Experiment gives LiOH·H2O (C2/m) a formation enthalpy of -188.77 kcal/mol for LiOH(H2O) (single crystal, 298 K).
Q: What does r2SCAN+D4 give for LiOH·H2O (space group C2/m)?
A: The E_form is -1.38 eV/atom.

Task: estimate the r2SCAN result for CsAu2As (space group Cmcm).
Answer: crystallographic density D_x 7.48 g/cm3, energy above the convex hull of competing phases 21 meV atom⁻¹ and cohesive energy 3.03 eV/atom

Q: What does r2SCAN give for LuPtP (space group P-6m2)?
A: The atomic volume is 18.2 Å³ per atom.

Q: What does r2SCAN+rVV10 give for CsTl3Te4 (space group I422)?
A: The crystallographic density D_x is 7.22 g/cm3, the energy above the convex hull of competing phases is 35 meV atom⁻¹ and the cohesive energy is 2.70 eV/atom.

Q: What does r2SCAN give for HgPbSr (space group P3m1)?
A: The K_0 is 33 GPa.

Task: estimate the r2SCAN+rVV10 result for Rb4PdC16Cl6 (space group Cm).
Answer: theoretical band-gap energy 0.07 eV

Q: What does r2SCAN+rVV10 give for Ba2BiN2Nb (space group P21/m)?
A: The shear modulus μ is 26 GPa and the elastic modulus (E) is 64 GPa.

Q: What does r2SCAN give for Mo3Na2S13 (space group Cm)?
A: The theoretical band-gap energy is 1.63 eV.

Task: estimate the r2SCAN+rVV10 result for Bi3GdO6 (space group C2/m).
Answer: atomic volume 17.8 Å³ per atom

Task: estimate the r2SCAN+rVV10 result for Ba2H6O6Pb (space group R-3).
Answer: magnetic moment 0.00 μB per atom

Task: estimate the r2SCAN result for N4ThU3 (space group P4/mmm).
Answer: magnetic moment 0.00 μB per atom

Q: What does vdW-DF-cx give for AsBi2S2 (space group C2/m)?
A: The crystallographic density D_x is 7.39 g/cm3 and the energy above the convex hull of competing phases is 27 meV atom⁻¹.

Task: estimate the PBE result for Br2Cl2MnRb (space group R-3).
Answer: E_form -1.20 eV/atom

Q: What does HSE06 give for Ca2ScInSe4 (space group Cmmm)?
A: The theoretical band-gap energy is 1.06 eV.

Measurements on LuTaO4 (phase not stated) find a density of 9.75 g/cm³.
Q: What does r2SCAN give for LuTaO4 (space group P21/c) (no spin)?
A: The crystallographic density D_x is 10.32 g/cm3 and the cohesive energy is 7.41 eV/atom.

Task: estimate the r2SCAN result for CuO8P2Sr2 (space group C2/m).
Answer: magnetic moment 0.00 μB per atom

Task: estimate the r2SCAN result for Fe2InCrS6 (space group P-1).
Answer: crystallographic density D_x 3.91 g/cm3, energy above the convex hull of competing phases 69 meV atom⁻¹ and cohesive energy 3.95 eV/atom

Q: What does r2SCAN give for beta-B4NiO7?
A: The atomic volume is 7.4 Å³ per atom.

Q: What does r2SCAN+rVV10 give for BBe2C (space group R-3m)?
A: The atomic volume is 6.7 Å³ per atom.

In experiments on O4PV (Cmcm), the volume is 10.65 Å³/atom (diffraction).
Q: What does r2SCAN+rVV10 give for CrVO4-type O4PV?
A: The atomic volume is 10.6 Å³ per atom.

Task: estimate the r2SCAN result for O3Rh2 (space group P21/m).
Answer: magnetic moment 0.00 μB per atom

Experiment gives Cl3Fe (R-3) a volume of 23.12 Å³/atom (diffraction).
Q: What does r2SCAN+U+rVV10 give for Cl3Fe (space group Fddd)?
A: The atomic volume is 23.1 Å³ per atom.

Q: What does r2SCAN give for B3CCo12Fe4Y4 (space group P-6m2)?
A: The crystallographic density D_x is 7.38 g/cm3, the energy above the convex hull of competing phases is 106 meV atom⁻¹, the cohesive energy is 5.13 eV/atom and the density of states at the Fermi energy is 0.81 per eV per atom.

Task: estimate the PBE result for La3Sb (space group Pm-3m).
Answer: E_form -0.62 eV/atom

Measurements on LiNZn (F-43m) find a formation enthalpy of -137 kJ/mol, or -0.475 eV/atom (powder, high-temperature oxide melt drop solution calorimetry).
Q: What does the RPA on formation and cohesion (on PBEsol's orbitals) give for half-Heusler LiNZn?
A: The cohesive energy in the random-phase approximation is 2.81 eV/atom and the formation energy from exact exchange plus RPA correlation (EXX+RPA) is -0.36 eV/atom.

Q: What does r2SCAN give for As3KLa2Pt3 (space group P3m1)?
A: The crystallographic density D_x is 8.70 g/cm3, the cohesive energy is 4.98 eV/atom and the density of states at the Fermi energy is 0.39 per eV per atom.

Q: What does HSE06 give for AlH4K (space group F-43m)?
A: The magnetic moment is 0.00 μB per atom.

In experiments on Cu4O3 (I41/amd), the ordered moment is 0.46 μB (single crystal, for Cu, single-crystal neutron diffraction).
Task: estimate the r2SCAN+rVV10 result for Cu4O3 (space group I41/amd).
Answer: maximum atomic magnetic moment μ_max 0.58 μB, saturation magnetization 0.00 T and E(lowest non-FM order) − E(FM) -31 meV per magnetic atom

Q: What does r2SCAN give for Y3Fe4Ni2Ge3Si3 (space group Imm2)?
A: The K_0 is 118 GPa.

Task: estimate the r2SCAN result for Ga3Mn5Ni (space group C2/m).
Answer: E_form -0.22 eV/atom

Task: estimate the r2SCAN+rVV10 result for Br4CdCs2 (space group Ama2).
Answer: E_form -1.61 eV/atom

Task: estimate the r2SCAN result for O3Rb2Ti (space group Cmce).
Answer: atomic volume 19.9 Å³ per atom